Computed values

When NaHgAs₃O₆ (R3, #146) is calculated with PBEsol (remark: without LO-TO splitting), the highest optical phonon frequency at Γ is 821 cm^-1.

We ran PBEsol on ordered Cd₀.₂Zn₀.₈Se (I4̄m2, #119) and found that its theoretical direct band gap is 0.986 eV. In experiments on Cd0.2Zn0.8Se (alloy, zincblende, F-43m), the band gap is 2.37 eV (film, 300 K, spectroscopic ellipsometry).

When InGa4AlN6 (P3m1) (-3% uniaxial strain along [0001]) is calculated with PBE0@PBE, the theoretical direct band gap is 3.135 eV.

When a two-dimensional (2D) nanosheet of CdNi₂Cl₆ is calculated with SCAN, the electron affinity is 4.71 eV.

We ran GFN1-xTB (tight binding) on zinc-blende GaAs (-2.4% biaxial strain parallel to (001)) (remark: without LO-TO splitting) and found that its highest optical phonon frequency at Γ is 223 cm^-1. In the lab, unstrained GaAs (F-43m) shows a highest zone-centre phonon of 269.1 cm⁻¹ (polycrystal, 295 K, micro-Raman).

We ran revPBE on Mg₄SnSiO₈ (P3m1, #156) (in the Mg₄GeSiO₈ lattice) and found that its electron band mass is 0.43 m₀.

When PdNi₅ (P6̄m2, #187) is calculated with PBE, the net magnetization is 0.60 μ_B/atom.

When Mg2HfTiO6 (Fm-3m) is calculated with SCAN, the theoretical direct band gap is 1.937 eV.

We ran HSE06@PBE on HfSn₃O₈ (Cmmm, #65) and found that its theoretical direct band gap is 2.591 eV.

We ran PBEsol on 2H-ZnSe and found that its theoretical direct band gap is 1.298 eV. In the lab, it shows a band gap of 2.8 eV (wurtzite).

When KMgBi (P4/nmm, #129) is calculated with SevenNet-0 (machine-learned potential), the ΔH_f is -0.48 eV atom⁻¹.

When Pb₂ZrTiO₆ (R3m, #160) is calculated with r²SCAN, the harmonic average of the effective mass of holes over crystal directions is 0.623 m₀.

We ran SevenNet-0 (machine-learned potential) on NbRu2Ir (Fm-3m) (remark: without LO-TO splitting) and found that its highest optical phonon frequency at Γ is 142 cm^-1.

When K3B2V3O12 (P-62m) is calculated with PBE+U, the unit cell dimension a is 8.616 angstrom and the lattice constant c is 3.736 angstrom.

We ran r2SCAN+rVV10 on W₄S₃Se₄Te (Cm, #8) (-0.8% [010] uniaxial strain) and found that its theoretical direct band gap is 1.347 eV.

When scheelite-type ZrSiO₄ is calculated with PBEsol, the theoretical direct band gap is 4.320 eV.